DFT (r2SCAN) predicts that Se substituting for N (next to 2 Nb and 4 Ti) in Ti5NbC3N3 in Cm (11.1% Se) has a lattice constant a of 10.28 Å, a lattice constant b of 3.092 Å, a lattice constant c of 8.775 Å, a mean distance from the doped site to its 6 nearest neighbours of 2.425 Å and a change in volume per atom of 4.467 %.

DFT (PBE) predicts that substitutional nitrogen on the oxygen site in tetragonal rutile SnO2 (1-in-16 replacement) has a lattice constant a of 4.850 Å, a lattice constant c of 3.250 Å, a mean distance from the doped site to its 3 nearest neighbours of 2.132 Å and a change in volume per atom of 0.991 %.

DFT (PBE) predicts that trigonal SnGe11 in P3m1 has a lattice constant a of 4.148 Å and a lattice constant c of 20.14 Å.

DFT-LDA gives rhombohedral RuFe3C4 in R3 a lattice constant a of 5.839 Å, a lattice constant c of 6.964 Å, a density of 7.671 g/cm³, a mean distance to the nearest neighbour of 1.864 Å and a mean distance from Ru to its 4 nearest neighbours of 1.993 Å.

r²SCAN+rVV10 gives monoclinic ordered W0.5Mo0.5Se2 in C2/m a lattice constant a of 26.88 Å, a lattice constant b of 3.308 Å, a lattice constant c of 5.731 Å, a density of 7.948 g/cm³, a mean distance to the nearest neighbour of 2.530 Å and a β of the conventional cell of 102.3 °.

DFT (PBE) predicts that substitutional gallium on the silicon site (next to 2 Ni, 1 Pd and 4 Pt) in monoclinic Pt3Pd2Ni3Si4 in Pm (1-in-8 replacement) has a lattice constant a of 6.249 Å, a lattice constant b of 3.619 Å, a lattice constant c of 7.239 Å, a mean distance from the doped site to its 7 nearest neighbours of 2.511 Å and a change in volume per atom of 0.795 %.

Measurements on Fe2As (P4/nmm) find a = 3.63, c = 5.98 Å (C38). DFT (PBEsol) gives tetragonal Fe2As in P4/nmm a lattice constant a of 3.571 Å, a lattice constant c of 5.778 Å, a density of 8.412 g/cm³, a mean distance to the nearest neighbour of 2.361 Å and a shortest distance between two atoms of 2.358 Å.

DFT (r2SCAN) predicts that GaAlN2 in P3m1 has a lattice constant a of 3.143 Å, a lattice constant c of 5.093 Å, a density of 4.752 g/cm³, a mean distance to the nearest neighbour of 1.906 Å and a mean distance from Al to its 4 nearest neighbours of 1.901 Å.

PBE+D3(BJ) predicts that Nb substituting for Zr in HfZr2Se6 in P-3m1 (12.5% Nb) has a lattice constant a of 3.702 Å, a lattice constant c of 18.14 Å, a mean distance from the doped site to its 6 nearest neighbours of 2.626 Å and a change in volume per atom of -1.673 %.

In the lab, Ge2Sb2Te5 (phase not stated) shows a density of 6.15 g/cm³ (approximate). DFT (PBEsol) gives monoclinic Ge2Sb2Te5 in Cm a lattice constant a of 13.34 Å, a lattice constant b of 5.980 Å, a lattice constant c of 9.418 Å, a density of 6.364 g/cm³, a mean distance to the nearest neighbour of 2.847 Å and a β of the conventional cell of 134.5 °.

DFT (r2SCAN) gives La substituting for Y in YAl2 in Fd-3m (1 in 8) a lattice constant a of 7.891 Å, a mean distance from the doped site to its 16 nearest neighbours of 3.335 Å and a change in volume per atom of 1.402 %.

DFT (PBE) predicts that substitutional niobium on the tantalum site in rhombohedral ZrTaCN in R3m (25% Nb-doped, under +4.5% (0001) epitaxial strain) has a lattice constant a of 3.353 Å, a lattice constant c of 15.29 Å, a mean distance from the doped site to its 6 nearest neighbours of 2.305 Å and a change in volume per atom of 0.089 %.

DFT (PBEsol) predicts that monoclinic ordered In0.5Ga0.5P0.5As0.5 in Cm has a lattice constant a of 13.44 Å, a lattice constant b of 4.066 Å, a lattice constant c of 7.090 Å, a density of 5.053 g/cm³, a mean distance to the nearest neighbour of 2.433 Å and a β of the conventional cell of 99.80 °.

DFT (PBEsol) gives substitutional antimony on the tantalum site in orthorhombic TaWN2 in Pmm2 (1-in-8 replacement) a lattice constant a of 2.888 Å, a lattice constant b of 2.907 Å, a lattice constant c of 5.035 Å, a mean distance from the doped site to its 6 nearest neighbours of 2.383 Å and a change in volume per atom of 2.348 %.

In experiments on ZnO (F-43m), a = 4.47 Å (zinc-blende). DFT (PBEsol) gives cubic ZnO in F-43m a lattice constant a of 4.558 Å.

DFT (r2SCAN) gives substitutional hydrogen on the fluorine site in anti-CdI2-type Ag2F (H doping level: 25%) a lattice constant a of 2.985 Å, a lattice constant c of 5.710 Å, a mean distance from the doped site to its 6 nearest neighbours of 2.433 Å and a change in volume per atom of -0.893 %.

DFT (PBE) gives Ga2Al3Sb4As in R3m a lattice constant a of 4.335 Å, a lattice constant c of 53.02 Å, a density of 4.517 g/cm³, a mean distance to the nearest neighbour of 2.627 Å and a shortest distance between two atoms of 2.495 Å.

DFT (PBEsol) predicts that substitutional silver on the gold site (next to 2 Cu and 6 Sn) in trigonal Au2CuSn3 in P-3m1 (Ag doping level: 8.33%) has a lattice constant a of 4.260 Å, a lattice constant c of 16.05 Å, a mean distance from the doped site to its 8 nearest neighbours of 2.781 Å and a change in volume per atom of -0.251 %.

DFT (PBEsol) gives substitutional gallium on the silicon site (site 2 of 3) in wollastonite (CaSiO3) in P-1 (1-in-6 replacement) a lattice constant a of 7.143 Å, a lattice constant b of 7.389 Å, a lattice constant c of 7.982 Å, a mean distance from the doped site to its 4 nearest neighbours of 1.820 Å and a change in volume per atom of 2.521 %.

Experiment gives HAlO2 (Cmc21) a = 2.876, b = 12.24, c = 3.709 Å (diffraction, on the paper's own axes). Experiment gives HAlO2 (diaspore, α, Pnma) a density of 3400 kg/m³ (298 K). PBE+D3(BJ) predicts that HAlO2 in Cmc21 has a lattice constant a of 2.873 Å, a lattice constant b of 11.91 Å, a lattice constant c of 3.719 Å, a density of 3.130 g/cm³, a mean distance to the nearest neighbour of 1.446 Å and a mean spacing of the layers of 5.957 Å.

DFT (r2SCAN) predicts that substitutional sulfur on the chlorine site in monoclinic H4MnO2Cl2 in C2/m (1-in-8 replacement) (remark: not the ground state) has a lattice constant a of 7.349 Å, a lattice constant b of 8.593 Å, a lattice constant c of 3.660 Å, a mean distance from the doped site to its 2 nearest neighbours of 2.198 Å and a change in volume per atom of -1.715 %.

DFT (PBE) predicts that a substitutional silver impurity in hcp Cd (1-in-36 replacement) (remark: doubtful: the k-mesh, or the interpolation on it, may be too coarse) has a lattice constant a of 3.005 Å, a lattice constant c of 5.834 Å, a mean distance from the doped site to its 12 nearest neighbours of 3.133 Å and a change in volume per atom of -1.070 %.

PBE+D3(BJ) predicts that hexagonal GaBNAs in P-6m2 has a lattice constant a of 3.294 Å, a lattice constant c of 6.770 Å, a density of 4.423 g/cm³, a mean distance to the nearest neighbour of 1.902 Å and a mean distance from Ga to its 3 nearest neighbours of 1.902 Å.

DFT (r2SCAN) gives substitutional nitrogen on the oxygen site (next to 3 Ta) in hexagonal Na2ZnTaO4 in P-6m2 (N doping level: 6.25%) a lattice constant a of 3.524 Å, a lattice constant c of 10.03 Å, a mean distance from the doped site to its 3 nearest neighbours of 1.989 Å and a change in volume per atom of -1.690 %.